DFT results

Fe2CoNi [P-6m2] by SevenNet-0 (machine-learned potential) (remark: without LO-TO splitting) -> highest optical phonon frequency at Γ 294 1/cm
Ga4Se3S [P3m1] by PET-OMat-S+D3(BJ) (machine-learned potential) (remark: without LO-TO splitting) -> highest optical phonon frequency at Γ 321 1/cm [measured: Ga4Se3S (alloy, P-6m2): highest zone-centre phonon 324.9 cm⁻¹ (300 K, Raman scattering)]
Ga4Te2SeS [P3m1] by PET-MAD-S 1.6+D3(BJ) (machine-learned potential) (remark: without LO-TO splitting) -> highest optical phonon frequency at Γ 308 1/cm
Nb3Mo3PtAl [Pmm2] by PET-MAD-S 1.6 (machine-learned potential) (remark: without LO-TO splitting) -> highest optical phonon frequency at Γ 321 1/cm
Ga7P5As2 [R3m] by GFN1-xTB (tight binding) (remark: without LO-TO splitting) -> highest optical phonon frequency at Γ 334 1/cm
CdHgSe2 [P-4m2], cell parameters taken from CdHgS2 by PET-OMat-S (machine-learned potential) (remark: without LO-TO splitting) -> highest optical phonon frequency at Γ 215 1/cm
NbTaC2 [P4/mmm] by DFT (LDA) (remark: without LO-TO splitting) -> highest optical phonon frequency at Γ 622 1/cm
Ca2AlTaO6 [P4/mmm] by DFT (PBE) (remark: without LO-TO splitting) -> highest optical phonon frequency at Γ 790 1/cm
Cd2HgTe3 [I-4m2], -1.6% equibiaxial strain in (001) by Stillinger-Weber (force field) (remark: without LO-TO splitting) -> highest optical phonon frequency at Γ 202 1/cm
InAlSb2 [P-4m2], +3% shear strain between [001] and [110] by PET-MAD-S 1.6 (machine-learned potential) (remark: without LO-TO splitting) -> highest optical phonon frequency at Γ 308 1/cm
Th2Cu [I4/mcm] by DFT (r2SCAN) (remark: without LO-TO splitting) -> highest optical phonon frequency at Γ 137 1/cm
zinc-blende InAs [F-43m] by r2SCAN+D4 (remark: without LO-TO splitting) -> highest optical phonon frequency at Γ 213 1/cm [measured: highest zone-centre phonon 216.3 cm⁻¹ (Raman line scan)]
NbSe2, 2D slab, strained -1.2% along both in-plane axes by DFT (PBEsol) (remark: without LO-TO splitting) -> highest optical phonon frequency at Γ 298 1/cm
ScAlSb2 [P3m1] by PET-OMat-S (machine-learned potential) (remark: without LO-TO splitting) -> highest optical phonon frequency at Γ 287 1/cm
In2Al3As5 [C2] by SevenNet-l3i5+D3(BJ) (machine-learned potential) (remark: without LO-TO splitting) -> highest optical phonon frequency at Γ 346 1/cm
In2AsSb [P-4m2] by DFT (PBE) (remark: without LO-TO splitting) -> highest optical phonon frequency at Γ 187 1/cm
Al4PAsSb2 [P3m1], cell parameters taken from Ga4PAsSb2 by DFT (r2SCAN) (remark: without LO-TO splitting) -> highest optical phonon frequency at Γ 435 1/cm
In3AlGa2P6 [P31m] by DFT (PBEsol) (remark: without LO-TO splitting) -> highest optical phonon frequency at Γ 409 1/cm
LaAuAl3 [I4mm], at 6 GPa by BLYP (remark: without LO-TO splitting) -> highest optical phonon frequency at Γ 353 1/cm
NiAs-type CuSn by PET-OMAD-S (machine-learned potential) (remark: without LO-TO splitting) -> highest optical phonon frequency at Γ 232 1/cm
Zr6AlSiC4 [P-6m2] by PET-MAD-S 1.6 (machine-learned potential) (remark: without LO-TO splitting) -> highest optical phonon frequency at Γ 618 1/cm
TlInI2 [P4/mmm] by RPBE (remark: without LO-TO splitting) -> highest optical phonon frequency at Γ 67 1/cm
ThGa2 [I41/amd], +1.6% biaxial strain in the (001) plane, other dimensions held by DFT (PBEsol) (remark: without LO-TO splitting) -> highest optical phonon frequency at Γ 260 1/cm
Pt2NCl [P42] by SevenNet-l3i5 (machine-learned potential) (remark: without LO-TO splitting) -> highest optical phonon frequency at Γ 948 1/cm
GaAlN2 [P3m1], ε_biax = +3% in the (0001) plane, all other strains zero by DFT (PBEsol) (remark: without LO-TO splitting) -> highest optical phonon frequency at Γ 660 1/cm
rock-salt ScN [Fm-3m], +0.5% uniaxial strain along [001] by PET-MAD-S 1.6 (machine-learned potential) (remark: without LO-TO splitting) -> highest optical phonon frequency at Γ 368 1/cm [measured: ScN (Fm-3m): highest zone-centre phonon 340.7 cm⁻¹ (film, spectroscopic ellipsometry)]
Ba2ScTaO6 [P4/mmm] by DFT (PBE) (remark: without LO-TO splitting) -> highest optical phonon frequency at Γ 722 1/cm
Hg2ZnTe3 [I-4m2] by Stillinger-Weber (force field) (remark: without LO-TO splitting) -> highest optical phonon frequency at Γ 258 1/cm
Sr2MgB2S6 [C2/m] by DFT (PBEsol) (remark: without LO-TO splitting) -> highest optical phonon frequency at Γ 862 1/cm
rock-salt CrN [Fm-3m] by MACE-MPA-0 (machine-learned potential) (remark: not the ground state; without LO-TO splitting) -> highest optical phonon frequency at Γ 223 1/cm [measured: CrN (Fm-3m): highest zone-centre phonon 403 cm⁻¹ (film, 300 K, far-infrared ellipsometry)]
Ti5NbN6 [P-3m1] by SevenNet-0 (machine-learned potential) (remark: without LO-TO splitting) -> highest optical phonon frequency at Γ 594 1/cm
beta-Si3N4 [P63/m], initially P63/m by DFT (r2SCAN) (remark: without LO-TO splitting) -> highest optical phonon frequency at Γ 1069 1/cm [measured: highest zone-centre phonon 1045 cm⁻¹ (beta, ceramic, 300 K, micro-Raman)]